Simulation summary

| compound | space group | case | functional | remark | result | measured |
|---|---|---|---|---|---|---|
| In3GaTe4I4 | P1, triclinic | - | optPBE-vdW | - | energy of mixing from InTeI and GaTeI in the C2/m structure 3.124 meV/atom | - |
| barium oxide | P6_3/mmc, hexagonal | - | rigid-ion Morse (force field) | - | volume 26 Å³/atom | - |
| HfTi2SiC4 | P3m1, trigonal | (0001) in-plane biaxial strain of +0.8% | LDA | - | volume 13 Å³/atom | - |
| rock-salt indium monoselenide | - | - | MACE-MPA-0 (machine-learned potential) | - | volume 26 Å³/atom | - |
| IrSb | P63/mmc | - | HSE | - | density of states within about 0.2 eV of the Fermi level 0.349 states/eV per atom; mean Fermi velocity 9.885 10⁵ m/s | - |
| B4P3Sb | P3m1, trigonal | - | HSE | - | computed band gap 0.7 eV | - |
| VCr3Se3S3 | P1, triclinic | - | HISS | not the ground state | computed band gap 1.1 eV | - |
| CdZn3O4 | P-4m2, tetragonal | - | GGA-PBEsol | - | shear modulus (Hill average) 29.91 GPa; Young's modulus (Hill average) 83.56 GPa; elastic constant C11 192.7 GPa; elastic constant C12 84.22 GPa; elastic constant C13 126.0 GPa | - |
| KAgCdS2 | P2/c, monoclinic | - | mTASK | - | computed band gap 3.9 eV | KAgCdS2 (alloy, P-3m1): band gap = 1.92 eV (diffuse reflectance) |
| LaAuSi | P6_3/mmc, hexagonal | - | GGA-PBEsol | - | elastic constant C33 105.8 GPa; elastic constant C44 43.09 GPa; Drude plasma energy (mean over directions) 2.359 eV; Drude plasma energy (in the basal plane) 2.740 eV; Drude plasma energy (along c) 1.298 eV; resistivity times mean free path, ρλ (mean over directions) 35.81 10⁻¹⁶ Ω m² | - |
| Y2AsSe | Pmmn, orthorhombic | - | GGA-PBEsol | - | volume 23 Å³/atom | - |
| ceria (CeO2) | Fm-3m, cubic | (111) in-plane biaxial strain of +1.5% | r²SCAN | - | computed smallest direct gap 2.213 eV | unstrained CeO2 (cubic fluorite, Fm-3m): smallest direct gap = 3.27 eV (powder, UV-vis absorption) |